Calculated properties

Ba1 Pt1 Zr1 (space group P4/nmm) by BLYP → E_f -0.88 eV/atom
Ag1 Br3 Pb1 (space group Pm) by DFT (r2SCAN) → E_f -0.89 eV/atom
Cd1 Li2 Se3 Si1 Te1 (space group Cm) by DFT (r2SCAN) → mean nearest-neighbour (NN) distance of selenium for a coordination number of 4 2.515 Å
Ca2Pb3O8 (space group C2/m), at 5 GPa by DFT (PBEsol) (remark: without LO-TO splitting) → highest-frequency Γ mode without LO–TO splitting 567 1/cm
C1 Ge3 Hf1 Nb1 Si2 (space group Cm) by MACE-MPA-0 (machine-learned potential) → cell volume per atom 16.8 Å³/atom
As1 Co2 S2 Sb1 (space group P21) by DFT (PBEsol) → longitudinal wave speed c_L in a polycrystal 6.353 km/s, polycrystalline transverse sound velocity 3.823 km/s, θ_D from elastic constants 511.1 K
1T-VSe2 (space group P-3m1) by HSE12s → theoretical band gap E_g 0.00 eV
F2 N2 Zn1 (space group C2/m), at 2 GPa by r2SCAN+D3(BJ) (remark: without LO-TO splitting) → highest-frequency Γ mode without LO–TO splitting 2426 1/cm
AlN (space group P42/mnm), +2% biaxial strain in the (110) plane by PET-MAD-S 1.6+D3(BJ) (machine-learned potential) → cell volume per atom 11.0 Å³/atom [experiment: unstrained AlN (P63mc): volume 10.43 Å³/atom (diffraction)]
Ba1 O6 S2 (space group R3) by rVV10 → elastic tensor component C13 -3.09 GPa, elastic tensor component C33 10.60 GPa, elastic tensor component C44 4.65 GPa, polycrystalline Poisson's ratio ν (Hill average) 0.236
Cd3PbSe4 (space group Pmmm), on the lattice of Ca3PbSe4 by hybrid DFT (HSE06) → density of electronic states g(E) within roughly 0.2 eV on either side of the Fermi level 0.072 states/eV per atom
ordered Na0.5Li0.5InSe2 (space group I-4) by DFT-LDA → hole effective mass m_h* harmonically averaged over directions 0.463 m_0
Be1 Se1 Te3 Zn3 (space group Cm) by DFT (r2SCAN) → electron effective mass m* 0.19 m_0
TaMoSi3C5 (space group R3m) by PET-OMat-S (machine-learned potential) → shear modulus (VRH average) 82.86 GPa, polycrystalline Young's modulus (Hill) 217.8 GPa, elastic tensor component C11 338.1 GPa, elastic tensor component C12 111.1 GPa, elastic tensor component C13 118.1 GPa, elastic tensor component C33 392.0 GPa
C1 La1 N2 O2 Y1 (space group P3m1) by DFT-LDA (remark: without LO-TO splitting) → highest-frequency Γ mode without LO–TO splitting 2137 1/cm
RuIn3 (space group P42/mnm), +0.8% uniaxial strain along [110] by DFT (PBEsol) → theoretical direct gap E_g,dir 0.547 eV